With PET-OMat-S (machine-learned potential), we obtain for orthorhombic FeCoPtNi [Pmmm] a Hill-averaged shear modulus GH of 96.30 GPa, a VRH Young's modulus of 244.9 GPa and a ν (Hill average) of 0.271. With DFT-LDA, we obtain for cubic TiNbCo4 [F-43m] an electronic density of states near the Fermi level (within about 0.4 eV) of 1.400 states/eV per atom. Calculations on a neutral Se monovacancy (V_Se) in trigonal CdHgSeTe [P3m1] (36-atom cell) with DFT (PBEsol) yield an average outward relaxation of the first-neighbor shell around the defect of -0.154 Å and a maximum displacement of a host atom from its unrelaxed position of 1.817 Å. With r²SCAN+rVV10, we obtain for Th [Fm-3m] an electronic density of states near the Fermi level (within about 0.4 eV) of 1.181 states/eV per atom. Calculations on ferroelectric orthorhombic ZrO2 (100) (13.1 Å film) with rev-vdW-DF2 yield a computed band gap of 3.56 eV. Experimentally, bulk ZrO2 (phase not stated) has a band gap of 5.6 eV. With DFT (PBE), we obtain for Ni at the Cu position (Ni_Cu) in orthorhombic AgCuS [Cmcm] (1 in 8) a substitutional energy of 0.16 eV. Calculations on a neutral Se vacancy (next to 1 Mo and 2 Ti) in TiMo3S4Se4 [Pmm2] (24-atom cell, from the pure elements) with rev-vdW-DF2 yield a ΔEf of 1.76 eV. Calculations on the (010) surface of WMoGeSi3 [Amm2] (9.2 Å film) with DFT (PBE) yield an avg. NN distance rNN of 2.546 Å, a height difference between the highest and lowest nuclei in the film of 7.429 Å and a closest atom–atom distance of 2.510 Å. Calculations on rhombohedral CoAuTl2Al2 (11-20) [R-3m] (8.4 Å film) with r2SCAN meta-GGA (remark: doubtful: it includes the strain energy of another functional's geometry) yield a surface energy of 0.96 J m⁻². With DFT-LDA, we obtain for a neutral Pt monovacancy (V_Pt) (next to 6 Te) in trigonal Pt4SSe4Te3 [P3m1] (36-atom cell) an electronic density of states near the Fermi level (within about 0.4 eV) of 0.367 states/eV per atom. Calculations on tetragonal LiCu2VS4 [P-42m] with LAK (remark: doubtful: the cell and its end members may not have kept one structure) yield an enthalpy of mixing ΔH_mix from the P-43m end members Cu3VS4 and Li3VS4 of -5.923 meV/atom. Calculations on a neutral Si monovacancy (V_Si) (site 1 of 8) in monoclinic TiPtSi2 [Pm] (32-atom cell, from the pure elements) with DFT (PBEsol) yield a ΔEf of 2.11 eV. Calculations on a neutral Zn vacancy (site 1 of 4) in MgZn4Te5 [Cm] (30-atom cell, from the pure elements) with DFT (PBEsol) (remark: doubtful) yield a ΔEf of 2.29 eV. With DFT (PBEsol), we obtain for the (100) surface of SrBr2 [Pnma] (17.3 Å film) an E_vac − E_VBM of 7.07 eV. Calculations on orthorhombic Ag3Cu3In2 [Pmm2] with WC (remark: doubtful: it includes the strain energy of another functional's geometry) yield a formation energy of 0.04 eV atom⁻¹. With DFT (PBEsol), we obtain for rhombohedral Cs2HF (11-20) [R-3m] (4.3 Å film) a height difference between the highest and lowest nuclei in the film of 2.131 Å and a closest atom–atom distance of 2.719 Å. With DFT (PBE), we obtain for rhombohedral InGaO3 [R32] a V/N of 11.6 A^3/atom. Measurements on InGaO3 (P63/mmc) find a volume of 11.42 Å³/atom (diffraction). With WC, we obtain for orthorhombic PbSn (100) [Pmma] (11.9 Å film) (remark: doubtful: it includes the strain energy of another functional's geometry) a surface energy of 0.54 J m⁻². Calculations on a neutral Ag monovacancy (V_Ag) (8-fold site) in beta-Ag2Te [P2_1/c] (24-atom cell) with r2SCAN meta-GGA yield an average outward relaxation of the first-neighbor shell around the defect of -0.026 Å and a maximum displacement of a host atom from its unrelaxed position of 0.150 Å. Calculations on monoclinic TiW [P2_1/m] with EAM (force field) yield a V/N of 16.9 A^3/atom. With WC, we obtain for Si-I (311) (9.8 Å film, hydrogen-capped) an E_vac − E_VBM of 4.90 eV. Calculations on a slab cut parallel to the (110) plane of MnFePdSi (about 8 Å thick, with Cu for the outermost Fe) with RPBE yield a magnetization M of 1.15 μ_B/atom. With SevenNet-l3i5 (machine-learned potential), we obtain for monoclinic Ti2GeSi3 (001) [P2/c] (8.6 Å film) a surface energy of 1.56 J m⁻². Calculations on a neutral Ge monovacancy (V_Ge) (site 5 of 6) in trigonal SnGe3 [P3m1] (32-atom cell) with DFT-LDA (remark: doubtful: a label or description may not fit the structure that was computed) yield an electronic density of states near the Fermi level (within about 0.4 eV) of 0.239 states/eV per atom. With DFT (PBEsol), we obtain for a neutral Zr self-interstitial (Zr_i) in orthorhombic HfZr3O8 [Amm2] (24-atom cell, from the pure elements) (remark: doubtful) a ΔEf of 2.85 eV. Calculations on rhombohedral Li6AgZn (10-10) [R-3m] (6.5 Å film) with r2SCAN meta-GGA yield an electron work function of 2.85 eV. With SevenNet-l3i5 (machine-learned potential), we obtain for hexagonal WSiC2 [P6_3mc] a Hill-averaged shear modulus GH of 83.04 GPa, a VRH Young's modulus of 227.5 GPa, an elastic constant C11 of 421.0 GPa, an elastic constant C12 of 209.3 GPa, an elastic constant C13 of 215.4 GPa and an elastic constant C33 of 508.8 GPa. Calculations on a neutral W monovacancy (V_W) in monoclinic TaWSi4 [C2/m] (36-atom cell, from the pure elements) with PET-OMAD-S (machine-learned potential) yield a ΔEf of 3.72 eV. Calculations on a two-dimensional (2D) nanosheet of trigonal PtS2 [P-3m1] (2 layers) with PET-OMat-S+D3(BJ) (machine-learned potential) yield a cleavage energy of 0.63 J m⁻². With PET-OMat-S (machine-learned potential), we obtain for orthorhombic GeSc2SeTe3 [Imm2] a V/N of 28.2 A^3/atom. Calculations on the (11-20) surface of nickeline (NiAs) (7.3 Å film) with revPBE (remark: doubtful: it includes the strain energy of another functional's geometry) yield a surface energy of 0.75 J m⁻². With DFT (PBE), we obtain for Ga5AsSb4 [Imm2] a lattice constant a of 4.345 Å, a lattice parameter b of 21.66 Å, a lattice parameter c of 6.100 Å, a mass density of 5.269 g/cm³, an avg. NN distance rNN of 2.616 Å and a closest atom–atom distance of 2.513 Å.